- 1T-ZrTe2 (P-3m1), Cu_Zr center, 1 in 9: optB86b-vdW (remark: doubtful: it includes the strain energy of another functional's geometry) substitution energy E_sub 3.8 eV
- ZrRuCoGa (F-43m), Mn_Co center, 12.5% Mn: PBEsol+DMFT long-time d-shell moment in the paramagnet (maximum over sites) 2.724 μB, largest instantaneous d-shell magnetic moment 3.065 μB
- BaSrCa2Pt (P4/mmm), Ca_Ba^{0} center, 30-atom cell, from the pure elements: rev-vdW-DF2 (remark: doubtful: it includes the strain energy of another functional's geometry) formation energy E_f 0.0 eV
- MnFeAl2 (I-4m2): r²SCAN a 3.660 Å, lattice constant c 7.945 Å
- epsilon-Fe5Al8, Au_Fe center (12-fold site), 1 in 10: r2SCAN+rVV10 (remark: doubtful: it includes the strain energy of another functional's geometry) substitution energy E_sub 0.8 eV
- TiMo2Al (F-43m), (110) surface, 8.8 Å film: r²SCAN calculated energy band gap 0.0 eV
- ordered Ba0.875Ca0.125 (Fm-3m): vdW-DF2 DOS near E_F (about ±0.4 eV) 1.350 states/eV per atom
- Nb4CrN5 (I4/m), (001) surface plane, 8.6 Å film: r²SCAN γ_surf 1.4 J m⁻²
- IrCoGa2 (P4/mmm): r2SCAN+rVV10 E_f -0.3 eV per atom
- La3Rh4Ga2 (C2/m), La_i^{0} center, 27-atom cell: r²SCAN DOS near E_F (about ±0.4 eV) 0.600 states/eV per atom
- KLi2Sb (Pmmn): TASK hole effective mass (harmonic mean over directions) 0.487 m_0
- YV2Al4 (I4/mmm), (101) surface plane, 4.1 Å film: SOGGA workfunction 4.6 eV
- Ca2Al2O5 (Ima2): mBJ calculated energy band gap 5.8 eV
- Zn6S2Se3Te (P-4m2), Va_Se^{0} center (site 2 of 2), 24-atom cell: HSE calculated widest band gap in the vicinity of the Fermi level 2.024 eV, calculated energy gap between occupied and unoccupied states 2.024 eV
- 1T-TiSe2 (P-3m1), Sn substituting for Se, 1 in 18: r2SCAN+rVV10 substitution energy E_sub 2.4 eV
- Ca3Mg2In3 (Immm), (010) surface plane, 9.8 Å film: HSE calculated energy band gap 0.0 eV
- Ba2Au3Si (Pmm2), Va_Au^{0} center (next to 2 Si), 24-atom cell: LDA DOS near E_F (about ±0.4 eV) 0.579 states/eV per atom
- Ba3Mg2 (P4/mmm): LDA (remark: doubtful: it includes the strain energy of another functional's geometry) E_f 0.0 eV per atom
- W2Mo3S10 (Cm), sheet, 2 layers: r2SCAN+D3(BJ) calculated lowest direct band-gap energy E_dir 1.760 eV; vs measured: Mo0.6W0.4S2 (alloy, P63/mmc): optical gap 1.83 eV (film, 5.2 nm, A exciton peak in optical transmission)
- Ba2ThCu2S5 (C2/m): r²SCAN a 13.66 Å, b-axis lattice constant 4.128 Å, lattice constant c 9.439 Å; vs measured: a = 13.562, b = 4.116, c = 9.355 Å (100 K, X-ray diffraction, on the paper's own axes)
- BiSbAs2 (R3m), Mg substituting for Sb, 1 in 7: rVV10 DOS near E_F (about ±0.4 eV) 0.205 states/eV per atom
- InAu2Sb (R-3m), (11-20) surface plane, 10.4 Å film: PBEsol+D3(BJ) (remark: doubtful: the cell's symmetry or starting geometry may have kept it from a lower structure) workfunction 4.5 eV
- ordered Cd0.5Hg0.5S (Pna2_1), (100) surface plane, 10.8 Å film: GGA-PBEsol conduction band minimum below the vacuum level 4.8 eV
- Hf2SnS4Se2 (P3m1), Sn_Hf^{0} center (next to 3 S and 3 Se), 36-atom cell: r2SCAN+D3(BJ) mean radial shift ⟨Δr⟩ of the defect's first neighbours (negative if inward) 0.030 Å, largest displacement magnitude among host-lattice atoms 0.109 Å